Computed values

Compound; Space group; System; Theory; Remark; Volume [Å^3/atom]; experiment
Ta3Nb3Ge2; R32, #155; uniaxially strained by +1.5% along [0001]; PET-OMAD-S (machine-learned potential); -; 17; -
Ir2NiSi6; P-3m1, #164; -; PET-OMat-S (machine-learned potential); -; 15; -
V5CN4; R-3m; at 6 GPa; GGA-PBEsol; -; 8; -
TlInGeCl3I3; R3m, #160; (0001) biaxial strain, ε = -2%; rev-vdW-DF2; -; 31; -
NaAg4Br5; C2/m, #12; (001) biaxial strain, ε = +2.4%; WC; doubtful: it relaxed to a cell whose proportions differ from the given one's by over 8%; 23; -
8H-ZnS; P63mc; -; r2SCAN meta-GGA; -; 20; volume = 19.71 Å³/atom (8-layer polytype, diffraction)
chalcopyrite CdSiAs2; I-42d, #122; -; GGA-PBEsol; -; 24; -
Zn5S3SeTe; R3m, #160; -; MACE-MPA-0 (machine-learned potential); -; 23; -
ScIn2GaN4; P3m1, #156; (0001) biaxial strain, ε = -2.4%; CHGNet 0.3.0 (machine-learned potential); -; 14; -
rhombohedral perovskite LaAlO3; -; uniaxially strained by +1% along [0001]; SevenNet-l3i5+D3(BJ) (machine-learned potential); -; 11; unstrained LaAlO3 (R-3c): volume = 10.85 Å³/atom (diffraction)
WSeTe; P-6m2, #187; (0001) biaxial strain, ε = +0.75%; r2SCAN+D3(BJ); -; 23; -
Na2V3Cl8; R-3m; -; GGA-PBE; not the ground state; 24; -
CaSnNP; R3m, #160; -; PET-OMAD-S (machine-learned potential); -; 17; -
K2CuLaCl6; Fm-3m, #225; under 2 GPa; PBE+D3; -; 27; -
KGdIr2S6; P4/mmm; at 1 GPa; GGA-PBE; -; 20; -
Hf4Se5Te3; Cm, #8; Cm configuration, 50% heteroatomic pairs; PBE+D3(BJ); -; 26; -
CaSnO3; R-3; -0.5% uniaxial strain along [0001]; rigid-ion Morse (force field); -; 13; unstrained CaSnO3 (R-3): volume = 13.29 Å³/atom (diffraction)
RbKCl2; P4/mmm, #123; uniaxially strained by -2.4% along [001]; PET-OMAD-S (machine-learned potential); -; 27; -
Mn2STe; R-3m, #166; -; PET-OMat-S (machine-learned potential); -; 19; -
Hf3TiAl2C2; P-6m2; -; GGA-PBEsol; -; 16; -
D022 NbAl3; I4/mmm, #139; -; PET-MAD-S 1.6 (machine-learned potential); -; 16; -
Hf3TiN4; R-3m; -; vdW-DF-cx; -; 11; -
InGaSeTe; P-6m2, #187; (0001) biaxial strain, ε = +1%; PET-OMat-S+D3(BJ) (machine-learned potential); -; 30; -
Li2CdZnF6; R3, #146; uniaxially strained by +1.6% along [11-20]; SevenNet-0 (machine-learned potential); -; 12; -
SnPbSi2O8; Imm2, #44; under 5 GPa; PET-OMat-S (machine-learned potential); -; 11; -
Cd4Hg4Te7Se; P3m1; +2.4% biaxial strain in the (10-10) plane; Stillinger-Weber (force field); -; 34; -
Cd3MnSe4; Pmm2, #25; -; r2SCAN meta-GGA; -; 28; -
CdZn5O6; P3m1, #156; (0001) biaxial strain, ε = +0.5%; GGA-PBE; -; 13; -
CaF2; Fm-3m; -; SevenNet-0+D3(BJ) (machine-learned potential); -; 14; volume = 13.50 Å³/atom (100 K, diffraction)
In2GaAlO6; P-6m2, #187; (0001) biaxial strain, ε = +2.4%; PBE+D3(BJ); -; 12; -
ZrTiSi2; Pmn21; +1% biaxial strain in the (010) plane; PET-OMat-S (machine-learned potential); -; 17; -
GeSiO4; F-43m, #216; -; RPBE; -; 20; -